First-principles data

At the r2SCAN+D3(BJ) level, VCl<sub>2</sub> (vanadium chloride) (C2/m, No. 12) (under +1.5% shear between [010] and [001]) shows a max. Γ phonon freq. (computed cell) of 317.6 cm^-1, a maximum site-projected spin moment of 2.562 μ_B, an energy relative to the unstrained structure of 0.118 meV atom⁻¹ and a shearing stress (τ) of 0.119 GPa.
At the HSE06+D3 level, AuC<sub>4</sub>N<sub>3</sub> (Ima2, No. 46) shows a max. Γ phonon freq. (computed cell) of 2416 cm^-1.
At the HSE06 level, Al3GaTiO8 (Cm) shows a max. Γ phonon freq. (computed cell) of 892.7 cm^-1 and a mixing enthalpy with respect to C2/m Ga<sub>4</sub>TiO<sub>8</sub> and C2/m Al<sub>4</sub>TiO<sub>8</sub> of 7.418 meV atom⁻¹.
At the PET-MAD-S 1.6 (machine-learned potential) level, ZrTi<sub>2</sub>C (zirconium titanium carbide) (C2/m, No. 12) shows a max. Γ phonon freq. (computed cell) of 650.0 cm^-1.
At the r2SCAN+D3(BJ) level, Na<sub>2</sub>H<sub>6</sub>PtO<sub>6</sub> (P-3, No. 147) shows a max. Γ phonon freq. (computed cell) of 3554 cm^-1.
At the HSE06 level, Rb2MnI4 (I4/mmm) (-1.5% biaxial strain in the (001) plane) shows a max. Γ phonon freq. (computed cell) of 158.1 cm^-1, a maximum site-projected spin moment of 4.652 μ_B, an energy relative to the unstrained structure of 1.536 meV atom⁻¹ and a mean in-plane stress (negative in compression) of -0.383 GPa.
Experimentally, unstrained RbFeSe2 (C2/c) has an ordered moment of 2.66 μB (powder, for Fe, neutron diffraction). At the PBEsol level, RbFeSe2 (C2/c) (+1.6% biaxial strain in the (010) plane, other dimensions held) shows a max. Γ phonon freq. (computed cell) of 301.6 cm^-1, a maximum site-projected spin moment of 2.811 μ_B, an energy relative to the unstrained structure of 2.629 meV atom⁻¹ and a mean in-plane stress (negative in compression) of 0.908 GPa.
At the r2SCAN level, BaSrInRh<sub>3</sub>O<sub>8</sub> (R3m, No. 160) shows a max. Γ phonon freq. (computed cell) of 589.2 cm^-1.
According to r2SCAN, Cs<sub>2</sub>PbClI<sub>2</sub>Br<sub>3</sub> (Fmm2, No. 42) has a max. Γ phonon freq. (computed cell) of 220.5 cm^-1.
According to EAM (force field), intermetallic CoCu<sub>2</sub>Ni (C2/m, No. 12) has a max. Γ phonon freq. (computed cell) of 304.1 cm^-1 and a mixing enthalpy with respect to R-3m CoNi<sub>3</sub> and R-3m CoCu<sub>3</sub> of 14.30 meV atom⁻¹.
According to HSE06, Sr2Zr3O8 (C2/m) has a max. Γ phonon freq. (computed cell) of 656.1 cm^-1.
At the r2SCAN+D3(BJ) level, SbP<sub>3</sub>S<sub>2</sub>Se<sub>4</sub> (Cm, No. 8) shows a max. Γ phonon freq. (computed cell) of 484.9 cm^-1.